First-principles data

At the Boltzmann equation in r²SCAN+rVV10 level, zincblende InAs shows a share of the lattice thermal conductivity that is tunnelling between modes at 300 K by the Boltzmann equation in r2SCAN of 0.85 %, a ratio of the best direction's lattice thermal conductivity to the worst's at 300 K by the Boltzmann equation in r2SCAN of 1.00, a lattice thermal conductivity in its worst direction at 300 K by the Boltzmann equation in r2SCAN of 26.81 W/(m K), a mean width of the phonons, as a share of their frequency, at 300 K by the Boltzmann equation in r2SCAN of 0.96 % and a mean lattice thermal conductivity in r2SCAN with dispersion forces at 300 K of 26.81 W/(m K). As measured, it has a thermal conductivity of 27 W/(m K) (zincblende, 298 K).

According to Boltzmann equation in r²SCAN, M'-YTaO4 (P2/c) has a share of the lattice thermal conductivity that is tunnelling between modes at 300 K by the Boltzmann equation in r2SCAN of 5.08 %, a ratio of the best direction's lattice thermal conductivity to the worst's at 300 K by the Boltzmann equation in r2SCAN of 1.67, a lattice thermal conductivity in its worst direction at 300 K by the Boltzmann equation in r2SCAN of 4.73 W/(m K), a mean width of the phonons, as a share of their frequency, at 300 K by the Boltzmann equation in r2SCAN of 1.86 % and a mean lattice thermal conductivity in r2SCAN at 300 K of 6.5 W/(m K).

According to Boltzmann equation in r²SCAN+rVV10, monoclinic OsAsS (P21) has a share of the lattice thermal conductivity that is tunnelling between modes at 300 K by the Boltzmann equation in r2SCAN of 0.18 %, a ratio of the best direction's lattice thermal conductivity to the worst's at 300 K by the Boltzmann equation in r2SCAN of 1.13, a lattice thermal conductivity in its worst direction at 300 K by the Boltzmann equation in r2SCAN of 34.19 W/(m K), a mean width of the phonons, as a share of their frequency, at 300 K by the Boltzmann equation in r2SCAN of 0.25 % and a mean lattice thermal conductivity in r2SCAN with dispersion forces at 300 K of 36.3 W/(m K).

At the Boltzmann equation in r²SCAN+rVV10 level, Cs2Ag2Cu2TaVTe8 (P1) shows a share of the lattice thermal conductivity that is tunnelling between modes at 300 K by the Boltzmann equation in r2SCAN of 19.00 %, a ratio of the best direction's lattice thermal conductivity to the worst's at 300 K by the Boltzmann equation in r2SCAN of 1.94, a lattice thermal conductivity in its worst direction at 300 K by the Boltzmann equation in r2SCAN of 0.24 W/(m K), a mean width of the phonons, as a share of their frequency, at 300 K by the Boltzmann equation in r2SCAN of 3.10 % and a mean lattice thermal conductivity in r2SCAN with dispersion forces at 300 K of 0.38 W/(m K).

At the Boltzmann equation in r²SCAN level, orthorhombic CdIn2GeN4 (Cmc21) shows a share of the lattice thermal conductivity that is tunnelling between modes at 300 K by the Boltzmann equation in r2SCAN of 0.45 %, a ratio of the best direction's lattice thermal conductivity to the worst's at 300 K by the Boltzmann equation in r2SCAN of 1.20, a lattice thermal conductivity in its worst direction at 300 K by the Boltzmann equation in r2SCAN of 27.99 W/(m K), a mean width of the phonons, as a share of their frequency, at 300 K by the Boltzmann equation in r2SCAN of 0.44 % and a mean lattice thermal conductivity in r2SCAN at 300 K of 30.0 W/(m K).

According to Boltzmann equation in r²SCAN, delafossite CuInO2 (R-3m) has a share of the lattice thermal conductivity that is tunnelling between modes at 300 K by the Boltzmann equation in r2SCAN of 0.37 %, a ratio of the best direction's lattice thermal conductivity to the worst's at 300 K by the Boltzmann equation in r2SCAN of 1.41, a lattice thermal conductivity in its worst direction at 300 K by the Boltzmann equation in r2SCAN of 26.56 W/(m K), a mean width of the phonons, as a share of their frequency, at 300 K by the Boltzmann equation in r2SCAN of 1.11 % and a mean lattice thermal conductivity at 300 K by the Boltzmann equation in r2SCAN of 30.20 W/(m K).

At the Boltzmann equation in r²SCAN level, triclinic Pb2UO2(PO4)2 (P-1) shows a share of the lattice thermal conductivity that is tunnelling between modes at 300 K by the Boltzmann equation in r2SCAN of 26.75 %, a ratio of the best direction's lattice thermal conductivity to the worst's at 300 K by the Boltzmann equation in r2SCAN of 1.48, a lattice thermal conductivity in its worst direction at 300 K by the Boltzmann equation in r2SCAN of 0.87 W/(m K), a mean width of the phonons, as a share of their frequency, at 300 K by the Boltzmann equation in r2SCAN of 3.57 % and a mean lattice thermal conductivity at 300 K by the Boltzmann equation in r2SCAN of 1.05 W/(m K).

At the Boltzmann equation in r²SCAN level, tetragonal ZrOS shows a share of the lattice thermal conductivity that is tunnelling between modes at 300 K by the Boltzmann equation in r2SCAN of 1.38 %, a ratio of the best direction's lattice thermal conductivity to the worst's at 300 K by the Boltzmann equation in r2SCAN of 1.82, a lattice thermal conductivity in its worst direction at 300 K by the Boltzmann equation in r2SCAN of 10.46 W/(m K), a mean width of the phonons, as a share of their frequency, in r2SCAN at 300 K of 0.9 % and a mean lattice thermal conductivity in r2SCAN at 300 K of 16.17 W/(m K).

According to Boltzmann equation in r²SCAN, orthorhombic Li2Si2O5 (Pbcn) has a share of the lattice thermal conductivity that is tunnelling between modes at 300 K by the Boltzmann equation in r2SCAN of 8.99 %, a ratio of the lattice thermal conductivity in r2SCAN at 300 K in the best direction to that in the worst of 1.4, a lattice thermal conductivity in r2SCAN at 300 K in the worst direction of 6.78 W/(m K), a mean width of the phonons, as a share of their frequency, in r2SCAN at 300 K of 1.7 % and a mean lattice thermal conductivity at 300 K by the Boltzmann equation in r2SCAN of 7.99 W/(m K).

At the Boltzmann equation in r²SCAN+rVV10 level, orthorhombic In4TeSe2 (Pnnm) shows a share of the lattice thermal conductivity that is tunnelling between modes at 300 K by the Boltzmann equation in r2SCAN of 15.95 % and a mean width of the phonons, as a share of their frequency, at 300 K by the Boltzmann equation in r2SCAN of 3.22 %.

According to Boltzmann equation in r²SCAN, monoclinic Zn2Si2SbAs3 (C2) has a share of the lattice thermal conductivity that is tunnelling between modes at 300 K by the Boltzmann equation in r2SCAN of 0.41 %, a ratio of the best direction's lattice thermal conductivity to the worst's at 300 K by the Boltzmann equation in r2SCAN of 1.10, a lattice thermal conductivity in its worst direction at 300 K by the Boltzmann equation in r2SCAN of 15.81 W/(m K), a mean width of the phonons, as a share of their frequency, at 300 K by the Boltzmann equation in r2SCAN of 0.53 % and a mean lattice thermal conductivity at 300 K by the Boltzmann equation in r2SCAN of 16.52 W/(m K).

According to Boltzmann equation in r²SCAN, α-quartz GeO2 (P3121) has a share of the lattice thermal conductivity that is tunnelling between modes at 300 K by the Boltzmann equation in r2SCAN of 4.00 %, a ratio of the best direction's lattice thermal conductivity to the worst's at 300 K by the Boltzmann equation in r2SCAN of 2.16, a lattice thermal conductivity in its worst direction at 300 K by the Boltzmann equation in r2SCAN of 4.91 W/(m K), a mean width of the phonons, as a share of their frequency, in r2SCAN at 300 K of 1.6 % and a mean lattice thermal conductivity in r2SCAN at 300 K of 6.81 W/(m K). Experimentally, GeO2 (P42/mnm) has a thermal conductivity of 52.9 W/(m K) (film, 1100 nm, along c, 300 K, time-domain thermoreflectance).